Calculated properties

Compound, Space group, Case, Functional, Result, measured
ordered Sc0.4Ga0.2Al0.4N, R-3m, -, GW (G₀W₀@r2SCAN), calculated largest E_g near the Fermi energy 2.488 eV; calculated energy gap between occupied and unoccupied states 2.488 eV, -
InLaMgZn (110) surface, F-43m, 5.1 Å thick, HSEsol, work function φ 3.41 eV, -
Sn2Te3, R-3m, -, MS1, "near-Fermi-level density of states (DOS, window half-width ≈ 0.2 eV) 0.499 states/eV per atom", -
NbNiAl2, P4/mmm, "(110) surface, 8.0 Å film", DFT-r2SCAN, average nearest-neighbor distance ⟨d_NN⟩ 2.510 angstrom; slab thickness between the outermost nuclei 6.177 angstrom; min. internuclear distance 2.382 angstrom, -
Ag5Pd6Sn, P2/m, -, WC, "near-Fermi-level density of states (DOS, window half-width ≈ 0.4 eV) 0.308 states/eV per atom", -
Hf10VSnSb4, C2, "Bi substituting for Sb, 1 in 8", DFT-r2SCAN, "near-Fermi-level density of states (DOS, window half-width ≈ 0.4 eV) 0.726 states/eV per atom", -
alpha-RuP4, P21/c, -, PET-MAD-S 1.6 (machine-learned potential), atomic volume 15.7 Å3/atom, RuP4 (P-1): volume = 15.44 Å³/atom (diffraction)
AgCl6InRb (100) surface, C2, 6.9 Å thick, DFT (LDA), "near-Fermi-level density of states (DOS, window half-width ≈ 0.2 eV) 0.614 states/eV per atom", -